DFT results

GGA-PBE run on TiFeH2 (space group Cmmm), started as P2/m (remark: not the ground state) finished: density ρ = 5.878 g cm⁻³, ⟨dNN⟩ = 1.841 Å, unit cell dimension a = 6.127 Å, cell length c = 2.783 Å, shortest distance between iron and a neighbouring atom = 1.773 Å [lab value: TiFeH2 (phase not stated): density = 5.47 g/cm³]
GGA-PBE run on Lu2ScAlO6 (space group P4/mmm) finished: density ρ = 7.558 g cm⁻³, ⟨dNN⟩ = 2.031 Å, unit cell dimension a = 3.867 Å, cell length c = 7.607 Å, avg. NN distance at the Lu site (12 neighbors) = 2.720 Å
GGA-PBEsol run on FeTi (space group Pm-3m, cubic) finished: density ρ = 6.971 g cm⁻³, ⟨dNN⟩ = 2.522 Å, unit cell dimension a = 2.912 Å, avg. NN distance at the Fe site (8 neighbors) = 2.522 Å [lab value: density = 6.5 g/cm³ (CsCl type), a = 2.978 Å (295 K, powder X-ray diffraction)]
GGA-PBE run on lithium hydrogen fluoride (LiHF2) (space group P4/mmm, tetragonal) finished: density ρ = 1.571 g cm⁻³, ⟨dNN⟩ = 1.823 Å, unit cell dimension a = 3.638 Å, cell length c = 3.670 Å, avg. NN distance at the Li site (2 neighbors) = 1.819 Å [lab value: LiHF2 (R-3m): density = 2.22 g/cm³]
GGA-PBE run on PbAl2HfO6 (space group R32) finished: density ρ = 8.250 g cm⁻³, ⟨dNN⟩ = 1.992 Å, unit cell dimension a = 5.350 Å, cell length c = 13.05 Å, avg. NN distance at the Pb site (3 neighbors) = 2.410 Å
GGA-PBE run on scandium orthoniobate (ScNbO4) (space group Pmc2_1, orthorhombic) finished: density ρ = 4.956 g cm⁻³, ⟨dNN⟩ = 2.010 Å, unit cell dimension a = 3.350 Å, unit-cell parameter b = 5.380 Å, cell length c = 7.506 Å, avg. NN distance at the Sc site (7 neighbors) = 2.158 Å
GGA-PBEsol run on bcc indium metal finished: density ρ = 7.471 g cm⁻³, ⟨dNN⟩ = 3.212 Å, unit cell dimension a = 3.709 Å, avg. NN distance at the In site (8 neighbors) = 3.212 Å [lab value: In (face-centred tetragonal, I4/mmm): density = 7.3 g/cm³ (293.2 K)]
GGA-PBEsol run on CaF2-type cobalt disilicide, (001)-plane biaxial strain: -0.8% finished: density ρ = 5.128 g cm⁻³, ⟨dNN⟩ = 2.296 Å, minimum first-shell coordination distance d_min of Co = 2.296 Å, longest Co–neighbour distance in the first coordination sphere = 2.296 Å, out-of-plane strain ε⊥ for the (001) orientation = 1.059 % [lab value: unstrained CoSi2 (cubic, Fm-3m): density = 4.95 g/cm³]
GGA-PBEsol run on Ga3PSb2 (space group Imm2, orthorhombic) finished: density ρ = 5.268 g cm⁻³, ⟨dNN⟩ = 2.456 Å, unit cell dimension a = 4.159 Å, unit-cell parameter b = 12.47 Å, cell length c = 5.878 Å, avg. NN distance at the Sb site (4 neighbors) = 2.628 Å
GGA-PBE run on KScRu2O6 (space group Amm2, orthorhombic) finished: density ρ = 5.197 g cm⁻³, ⟨dNN⟩ = 2.038 Å, unit cell dimension a = 7.668 Å, unit-cell parameter b = 5.537 Å, cell length c = 5.752 Å, avg. NN distance at the Ru site (6 neighbors) = 1.990 Å
GGA-PBEsol run on 2H-carborundum, initial structure: wurtzite finished: density ρ = 3.221 g cm⁻³, ⟨dNN⟩ = 1.883 Å, unit cell dimension a = 3.075 Å, cell length c = 5.047 Å, shortest distance between silicon and a neighbouring atom = 1.883 Å [lab value: density = 3.2 g/cm³ (2H wurtzite, single crystal, X-ray density, X-ray diffraction), a = 3.079, c = 5.053 Å (2H wurtzite, single crystal, X-ray diffraction)]
GGA-PBE run on hafnium(IV) selenide (HfSe2) (space group I-42d, tetragonal) finished: density ρ = 5.231 g cm⁻³, ⟨dNN⟩ = 2.531 Å, unit cell dimension a = 6.261 Å, cell length c = 10.90 Å, avg. NN distance at the Hf site (4 neighbors) = 2.531 Å [lab value: HfSe2 (P-3m1): density = 7.46 g/cm³]
GGA-PBE run on titanium orthosilicate (TiSiO4) (space group Fmmm, orthorhombic) finished: density ρ = 1.804 g cm⁻³, ⟨dNN⟩ = 1.688 Å, unit cell dimension a = 5.489 Å, unit-cell parameter b = 13.22 Å, cell length c = 14.20 Å, avg. NN distance at the Ti site (4 neighbors) = 1.808 Å
GGA-PBE run on BaSrTi2Se6 (space group P4/mmm, tetragonal) finished: density ρ = 5.107 g cm⁻³, ⟨dNN⟩ = 2.730 Å, unit cell dimension a = 5.058 Å, cell length c = 10.10 Å, avg. NN distance at the Se site (2 neighbors) = 2.528 Å
r²SCAN run on ScAlGa2O6 (space group Cm, monoclinic) finished: density ρ = 4.937 g cm⁻³, ⟨dNN⟩ = 1.890 Å, unit cell dimension a = 11.19 Å, unit-cell parameter b = 3.017 Å, cell length c = 6.377 Å, β angle of the conventional unit cell = 106.1 °
GGA-PBE run on Pb2SnTiO6 (space group Pmm2, orthorhombic) finished: density ρ = 7.551 g cm⁻³, ⟨dNN⟩ = 2.040 Å, unit cell dimension a = 3.872 Å, unit-cell parameter b = 7.742 Å, cell length c = 4.967 Å, avg. NN distance at the Sn site (5 neighbors) = 2.047 Å
GGA-PBE run on zinc-blende GaAs (space group F-43m), +0.75% biaxial strain in the (110) plane finished: density ρ = 5.003 g cm⁻³, ⟨dNN⟩ = 2.494 Å, minimum first-shell coordination distance d_min of As = 2.494 Å, longest As–neighbour distance in the first coordination sphere = 2.503 Å, out-of-plane strain ε⊥ for the (110) orientation = -0.360 % [lab value: unstrained GaAs (cubic, F-43m): density = 5.32 g/cm³ (298 K)]
GGA-PBE run on GaAl2As3 (space group P-3m1, trigonal) finished: density ρ = 5.071 g cm⁻³, ⟨dNN⟩ = 2.661 Å, unit cell dimension a = 3.774 Å, cell length c = 18.50 Å, avg. NN distance at the As site (6 neighbors) = 2.669 Å
GGA-PBE run on lutetium orthotantalate (LuTaO4) (space group P2/c, monoclinic) finished: density ρ = 9.097 g cm⁻³, ⟨dNN⟩ = 1.987 Å, unit cell dimension a = 5.044 Å, unit-cell parameter b = 5.775 Å, cell length c = 5.272 Å, β angle of the conventional unit cell = 93.58 ° [lab value: a = 5.237, b = 5.424, c = 5.058 Å (M'-type fergusonite, P2/a, ceramic, P2/a setting, powder XRD, on the paper's own axes); LuTaO4 (phase not stated): density = 9.75 g/cm³]
GGA-PBEsol run on CoRuTa4 (space group P4/mmm, tetragonal) finished: density ρ = 13.67 g cm⁻³, ⟨dNN⟩ = 2.576 Å, unit cell dimension a = 4.222 Å, cell length c = 6.025 Å, avg. NN distance at the Ta site (9 neighbors) = 2.804 Å
GGA-PBEsol run on ZnSc2Se4 (space group Fd-3m, cubic) finished: density ρ = 4.818 g cm⁻³, ⟨dNN⟩ = 2.513 Å, unit cell dimension a = 10.91 Å, avg. NN distance at the Sc site (6 neighbors) = 2.681 Å [lab value: a = 10.942 Å (powder XRD)]
GGA-PBE run on BST 50/50 (BaSrTi2O6) (space group Amm2, orthorhombic) finished: density ρ = 5.362 g cm⁻³, ⟨dNN⟩ = 2.062 Å, unit cell dimension a = 7.918 Å, unit-cell parameter b = 5.692 Å, cell length c = 5.727 Å, avg. NN distance at the Sr site (5 neighbors) = 2.699 Å
GGA-PBEsol run on In2Al2P3Sb (space group Amm2), Ima2 order finished: density ρ = 4.163 g cm⁻³, ⟨dNN⟩ = 2.464 Å, unit cell dimension a = 4.136 Å, unit-cell parameter b = 8.221 Å, cell length c = 11.69 Å
GGA-PBE run on GeZn4O5 (space group R3m, rhombohedral) finished: density ρ = 5.232 g cm⁻³, ⟨dNN⟩ = 2.017 Å, unit cell dimension a = 3.293 Å, cell length c = 42.00 Å, avg. NN distance at the Ge site (4 neighbors) = 2.219 Å